La2EuO3I3 in Pmmn | the Hubbard-I limit (on PBEsol, with multiplets scaled to measurement) | Ln valence from DFT+Hubbard-I: 3 | energy to transfer an electron from the filled bands into the 4f shell: 2.1 eV
KYbO2 in R-3m | the Hubbard-I limit (on PBEsol, with multiplets scaled to measurement) | Ln valence from DFT+Hubbard-I: 3 | energy to transfer an electron from the filled bands into the 4f shell: 4.0 eV